Calculated properties

[SevenNet-0 (machine-learned potential)] monoclinic NbTaVO6 [C2/m, monoclinic]: polycrystalline shear modulus in the Voigt-Reuss-Hill approximation = 58.88 GPa, E_Hill = 158.0 GPa, isotropic Poisson ratio (VRH) = 0.342, polycrystalline P-wave velocity = 6.167 km/s, transverse acoustic velocity vT in polycrystalline form = 3.025 km/s, Debye temperature from elastic wave velocities = 441.0 K
[DFT-LDA] NaBiTi2O6 [P4mm], +1.5% biaxial strain in the (001) plane: E(ε) − E(0) = 3.422 meV per atom, average in-plane stress (tensile positive) = 3.365 GPa
[DFT (PBE)] trigonal Pb8NaK3 [P3m1, trigonal], with the lattice vectors of K3NaAu8: average nearest-neighbor distance = 3.021 Å, avg. 1NN shell distance (Pb site) = 3.149 Å
[DFT (PBEsol)] GaB2N2P [P3m1], at 12 GPa: electron band mass = 0.41 m_e
[HSE06 hybrid DFT] NiClI, sheet, -1.2% biaxial strain in its plane (remark: doubtful): net spin moment = 0.7 μ_B/atom
[MACE-MPA-0+D3(BJ) (machine-learned potential)] CuPt-ordered Ga2PAs [R3m, rhombohedral], uniaxially strained by +1% along [11-20]: lowest zone-center optical phonon frequency (negative if imaginary) = 71.76 cm^-1
[PET-OMat-S+D3(BJ) (machine-learned potential)] monoclinic Sn3ZrS3Se5 [Pm, monoclinic]: formation energy from the elements = -0.7 eV per atom
[GFN1-xTB (tight binding)] B5N2P3 [Imm2]: volume = 9 A^3/atom
[DFT-LDA] zirconium nitride bromide, nanosheet, +2% in-plane biaxial strain: valence band maximum below the vacuum level = 6.7 eV
[DFT (PBEsol)] tetragonal titanium(IV) oxide [P4_2/nmc, tetragonal], with the lattice vectors of ZrO2 (remark: without LO-TO splitting): highest phonon wavenumber at q = 0 (without LO–TO splitting) = 562 cm^-1 [measured: unstrained TiO2 (rutile, P42/mnm): highest zone-centre phonon = 826 cm⁻¹ (Raman)]
[DFT (PBEsol)] rhombohedral indium gallium zinc oxide [R3m, rhombohedral], uniaxially strained by -1% along [11-20]: calculated VBM–CBM gap = 1.1 eV [measured: unstrained InGaZnO4 (R-3m): band gap = 3.27 eV (powder, optical gap)]
[GFN1-xTB (tight binding)] monoclinic SnSi7 [P2_1/m, monoclinic], uniaxially strained by -0.8% along [001]: volume = 23 A^3/atom
[MACE-MPA-0 (machine-learned potential)] trigonal HfSiC2 [P3m1, trigonal], uniaxially strained by +2% along [0001] (remark: doubtful: it relaxed to a cell whose proportions differ from the given one's by over 8%): volume = 13 A^3/atom
[MACE-MPA-0 (machine-learned potential)] Li7AgO4 [P-43m] (remark: without LO-TO splitting): highest phonon wavenumber at q = 0 (without LO–TO splitting) = 580 cm^-1
[DFT (PBE)] rhombohedral Nb2LiNaS6 [R3, rhombohedral] (remark: without LO-TO splitting): highest phonon wavenumber at q = 0 (without LO–TO splitting) = 443 cm^-1
[DFT (PBEsol)] rock-salt ScS [Fm-3m]: D(E) averaged from about 0.2 eV below to about 0.2 eV above EF = 0.504 states/eV per atom, average vF = 7.553 10⁵ m/s
[DFT-LDA] Mg2Ni3Ga [R-3m]: D(E) averaged from about 0.2 eV below to about 0.2 eV above EF = 0.458 states/eV per atom
[HSE06@PBE] orthorhombic Zr2AlLiSe6 [Pmm2, orthorhombic], under 2 GPa: calculated VBM–CBM gap = 1.5 eV
[MACE-MPA-0 (machine-learned potential)] tetragonal Al2CuPt [P4mm, tetragonal]: volume = 15 A^3/atom
[DFT (PBE)] trigonal AlGaIn2O4 [P-31m, trigonal], -1.5% biaxial strain parallel to (0001): a-axis length = 5.096 Å, c-axis length = 13.19 Å, ρ_calc = 6.556 g/cm³, average nearest-neighbor distance = 2.035 Å, minimum first-shell distance around In = 2.289 Å, longest In–X distance (X = first-shell neighbor) = 2.291 Å
[DFT (PBEsol)] half-Heusler MnPtSn [F-43m]: net spin moment = 1.2 μ_B/atom [measured: saturation moment per atom = 1.17 μB (ground state)]
[DFT (PBEsol)] cubic GaMnNi2 [Fm-3m, cubic], uniaxially strained by +1.5% along [111]: net spin moment = 1.0 μ_B/atom [measured: unstrained GaMnNi2 (Fm-3m): saturation moment per atom = 1 μB (bulk samples)]
[DFT (PBEsol)] monoclinic CuNi2Co [P2/m, monoclinic]: a-axis length = 4.296 Å, b-axis lattice constant = 2.442 Å, c-axis length = 4.317 Å, ρ_calc = 9.394 g/cm³, average nearest-neighbor distance = 2.442 Å, β (conventional cell) = 110.6 deg
[DFT (PBEsol)] PbCaTiSnO6 [F-43m]: electron band mass = 0.73 m_e
[DFT-LDA] orthorhombic FeGeSi [Fmmm, orthorhombic], +3% biaxial strain parallel to (001): D(E) averaged from about 0.4 eV below to about 0.4 eV above EF = 0.483 states/eV per atom, maximum spin magnetic moment on a single atom = 1.312 μ_B
[HSE06@PBE] tetragonal Al2YLaO6 [I-42m, tetragonal], under 4.5 GPa: calculated VBM–CBM gap = 5.5 eV
[r²SCAN+rVV10] SnW2S5Se, nanosheet (remark: doubtful): electron affinity χ = 5.4 eV
[PBE+D3(BJ)] rhombohedral BiAgO2 [R-3m, rhombohedral], +1% biaxial strain parallel to (0001): electron band mass = 0.44 m_e
[PET-OMat-S (machine-learned potential)] cubic RuPbO3 [Pm-3m, cubic], with the lattice vectors of BaRuO3: polycrystalline shear modulus in the Voigt-Reuss-Hill approximation = 45.42 GPa, E_Hill = 122.2 GPa, C11 = 184.6 GPa, C12 = 105.4 GPa, C44 = 49.80 GPa
[LDA (VWN)] A15 AlMo3 [Pm-3n, cubic]: D(E) averaged from about 0.2 eV below to about 0.2 eV above EF = 0.441 states/eV per atom
[MACE-MPA-0 (machine-learned potential)] tetragonal Nb2SrBaO6 [P4/mmm, tetragonal], -2.25% biaxial strain parallel to (001): E(ε) − E(0) = 16.73 meV per atom, average in-plane stress (tensile positive) = -9.123 GPa
[DFT (PBE)] hexagonal SnSiC2 [P6_3mc, hexagonal], P3m1 site ordering, fraction of unlike pairs = 50%: ρ_calc = 5.312 g/cm³, average nearest-neighbor distance = 1.961 Å